{"formula": "TaNbRu4Pt2", "sg": "I4/mmm", "xc": "HISS", "lowest Γ-point phonon frequency excluding acoustic modes (imaginary reported as negative) [cm⁻¹]": 81.25}
{"formula": "ZnSiN2", "sg": "I-42d", "xc": "DD-RSH-CAM", "theoretical smallest direct gap [eV]": 5.557}
{"formula": "Au1 Ga1 Zr1", "sg": "P-6m2", "xc": "r2SCAN+SOC", "formation energy per atom [eV/atom]": -0.7}
{"formula": "SrFe2C2", "sg": "I4/mmm", "xc": "RPA@PBEsol", "remark": "doubtful: it includes the strain energy of another functional's geometry", "formation energy per atom [eV/atom]": 0.0}
{"formula": "Be1 Cd1 S1 Se1", "sg": "P3m1", "xc": "DSH", "theoretical smallest direct gap [eV]": 2.270}
{"formula": "TiRh4Zn2Ge", "sg": "P4/mmm", "xc": "MS-PBEl", "theoretical band gap E_g [eV]": 0.0}
{"formula": "K3 Se1 Ta1 Te3", "sg": "R3m", "case": "+0.8% uniaxial strain along [1-100]", "xc": "hybrid DFT (HSE06)", "volume per atom [Å³/atom]": 39}
{"formula": "Cu7 Ni1", "sg": "Fm-3m", "xc": "DFT (r2SCAN)", "resistivity ρ at 300 K [micro-ohm cm]": 3}
{"formula": "Pb3O4", "sg": "Pbam", "xc": "DFT-PBEsol", "static ε_r": 27, "experimental value": "Pb3O4 (P42/mbc): static permittivity = 17.8 (at 400 MHz)"}
{"formula": "SnZn3SeTe3", "sg": "R3m", "xc": "PET-OMAD-S (machine-learned potential)", "formation energy per atom [eV/atom]": -0.2}
{"formula": "Cd1 S2 Se1 Zn2", "sg": "C222", "xc": "DD-PBE0", "theoretical band gap E_g [eV]": 1.7}
{"formula": "Al3 Ga1 N4", "sg": "R3m", "case": "+1% biaxial strain in the (0001) plane", "xc": "GW (G0W0 from PBE)", "theoretical band gap E_g [eV]": 4.1, "experimental value": "Al0.75Ga0.25N (alloy, wurtzite, P63mc): band gap = 5.25 eV (film, 300 K, deep-UV photoluminescence)"}